Calculated properties

Hf6SnBi2 [P-62m], -3% uniaxial strain along [0001] | hybrid DFT (HSE06) | density of states within about 0.2 eV of the Fermi level 0.320 states/eV per atom
C14H14N4O4 [P-1], +1.5% biaxial strain in the (001) plane | HSE06+D3(BJ) (remark: doubtful) | electron effective mass 2.78 electron masses
HgCd3S3Te [P3m1], on the lattice of HgMg3S3Te | DFT-PBEsol | mean distance to the nearest neighbour 2.523 Å | mean distance from the Cd site to its 4 nearest neighbours 2.574 Å
BaMgIn3 [I-4m2], +0.75% uniaxial strain along [100] | DFT-PBEsol | density of states within about 0.2 eV of the Fermi level 0.327 states/eV per atom | energy relative to the unstrained cell 0.190 meV/atom | uniaxial stress, positive in tension 0.438 GPa
Ge2H6Zn [P2_1/c] | r2SCAN+rVV10 | density 3.038 g/cm³ | mean distance to the nearest neighbour 1.633 Å | lattice constant a 4.503 Å | lattice constant b 7.535 Å | lattice constant c 8.066 Å | β of the conventional cell 120.1 °
HgGa2Te2Se2 [P1] | DFT-PBEsol | electron effective mass 0.09 electron masses
cubic perovskite BaZrO3, -3% biaxial strain in the (110) plane, other dimensions held | DFT-PBEsol | electron effective mass 0.46 electron masses
SnGeIn2O5 [P3m1] | rev-vdW-DF2 | onset of strong absorption (10 per μm) 1.160 eV | reflectance at 589 nm 30.18 % | refractive index at 589 nm 3.200 | extinction coefficient at 589 nm 0.832 | refractive index at 193 nm 1.528 | extinction coefficient at 193 nm 1.383
Hg2GeSe4 [I-42m] | MS0 | onset of strong absorption (10 per μm) 1.949 eV | reflectance at 589 nm 32.10 % | refractive index at 589 nm 3.495 | extinction coefficient at 589 nm 0.619 | refractive index at 193 nm 1.974 | extinction coefficient at 193 nm 1.537
Sc2FeCo3 [R-3m] | PBEsol+SOC | density of states within about 0.2 eV of the Fermi level 1.072 states/eV per atom | largest spin moment on one atom 2.151 μB | largest orbital moment on one atom, in size 0.071 μB
CsLaSTe [R3m] | SCAN | calculated band gap 2.0 eV
Ba3CaRu2Se9 [P-3m1] | MACE-MPA-0 (machine-learned potential) (remark: without LO-TO splitting) | highest zone-center phonon 242 cm⁻¹
PdS5 [C2/m] | WC (remark: doubtful: the gap is so narrow that the bands may be inverted) | hole mass (harmonic mean over directions) 0.199 m_e
BeCdHgSe3 [P3m1], -0.5% biaxial strain in the (0001) plane | DFT-PBEsol | volume 24 Å³ per atom
YSiGe [P6/mmm] | PET-OMat-S (machine-learned potential) | formation energy -0.5 eV per atom
Mg2PN3 [Cmc21], +1.5% uniaxial strain along [001], other dimensions held | RS-DDH | calculated band gap 5.7 eV; vs lab value: unstrained Mg2PN3 (Cmc21): band gap 5.0 eV (powder, diffuse reflectance)
ScFeSi [Pnma] | DFT (r2SCAN) | formation energy -0.5 eV per atom
Pb3ZnSe2Te2 [Pmm2] | hybrid DFT (HSE06) | calculated smallest direct gap 0.902 eV
ZrSiS4 [I41/amd], at 2 GPa | DFT-PBEsol | calculated smallest direct gap 1.733 eV
Ba3Sr3Ir3Al2Ga [Cm], -1.6% uniaxial strain along [010] | hybrid DFT (HSE06) | volume 35 Å³ per atom
ZrFeCo4 [F-43m] | DFT (r2SCAN) | volume 13 Å³ per atom
PbCd3S4 [Pm], +1.5% biaxial strain in the (001) plane | DFT (r2SCAN) | electron effective mass 0.31 electron masses
CoAuSn [I4/mmm] | MACE-MPA-0 (machine-learned potential) (remark: without LO-TO splitting) | highest zone-center phonon 184 cm⁻¹
In3GaAl6As6Sb4 [C2] | hybrid DFT (HSE06) | shortest distance from Al to its first shell of neighbours 2.497 Å | longest distance from Al to its first shell of neighbours 2.649 Å